Simulation summary

As measured, GaSb (P63mc) has a band gap of 0.84 eV (nanostructure, monochromated valence EELS onset). According to DFT (PBEsol), the 2H-GaSb (11-20) surface (4.3 Å film) has a calculated minimum direct band gap of 1.250 eV.
In experiments on W0.5Mo0.5SSe (alloy, P63/mmc), the optical gap is 1.74 eV (nanostructure, UV-Vis absorbance). According to r2SCAN+D3(BJ), a nanosheet of ordered W0.5Mo0.5SSe (Pm, monoclinic) (2 layers) has a calculated minimum direct band gap of 1.563 eV.
When SZn (P63mc) is measured, the band gap is 3.91 eV (2H, 2 K, gap at Gamma). At the GLLB-SC level, 2H-SZn shows a calculated minimum direct band gap of 3.564 eV.
At the DFT (PBE) level, the ordered Mg0.25Cd0.25Zn0.5O (11-20) surface (P3m1, trigonal) (6.7 Å film) shows a calculated minimum direct band gap of 1.269 eV.